- manganese(II) oxide in Amm2, orthorhombic: r²SCAN+U V/N 13.0 Å3/atom [experimental value: MnO (Fm-3m): volume 10.98 Å³/atom (diffraction)]
- VMgLiF₇ in C2, monoclinic: r²SCAN+U V/N 12.2 Å3/atom
- Nb2V2O7F5 in P1: r²SCAN+rVV10 calculated min. direct gap 0.91 eV
- Sr3GaP3 in Cmce: r²SCAN+rVV10 V/N 26.4 Å3/atom [experimental value: volume 26.57 Å³/atom (200 K, diffraction)]
- NaSi₂BO₆ in I4̄, tetragonal: DD-r²SCANH calculated energy band gap 10.24 eV
- Lu2Rh3Ge in Cmcm: DFT-r2SCAN calculated energy band gap 0.00 eV
- Fe₂Li₃O₅ in C2/m, monoclinic: r²SCAN+U volumetric mass density 4.06 g/cm³, E_compound − E_competing phases 20 meV per atom
- In₂BeS₄ in I4̄2m, tetragonal: DFT-r2SCAN magnetic moment per atom 0.00 μB/atom
- RhSr₂H₅ in P4/nmm, tetragonal: DFT-PBE volumetric mass density 4.21 g/cm³, E_compound − E_competing phases -14 meV per atom, cohesive energy 3.10 eV atom⁻¹ [experimental value: RhSr2H5 (fluorite-type metal lattice, Fm-3m): density 4.2 g/cm³]
- V₂TiGeB₄ in P6̄m2, hexagonal: DFT-r2SCAN E_f -0.79 eV atom⁻¹
- CrNiS₂ in R3m, rhombohedral: DFT-r2SCAN volumetric mass density 4.65 g/cm³, E_compound − E_competing phases 62 meV per atom, cohesive energy 4.24 eV atom⁻¹, N(EF) 0.56 per eV per atom
- CoCs₂O₃ in C2/m, monoclinic: DFT-r2SCAN V/N 22.1 Å3/atom
- Bi₂GaNaRb₂ in Ibam, orthorhombic: DFT-PBE magnetic moment per atom 0.00 μB/atom
- CeNi2Ge2 in I4/mmm: DFT-r2SCAN maximum local magnetic moment 0.80 μB, net magnetization 0.00 T, magnitude of the spin polarisation P at the Fermi energy 0.0 %, energy of the lowest non-ferromagnetic order relative to the ferromagnetic state -8 meV per magnetic atom
- In₂BeTe₄ in I4̄, tetragonal: DFT-r2SCAN magnetic moment per atom 0.00 μB/atom
- TiCrCa₂O₆ in P2₁/c, monoclinic: DFT-r2SCAN volumetric mass density 4.25 g/cm³, cohesive energy 6.00 eV atom⁻¹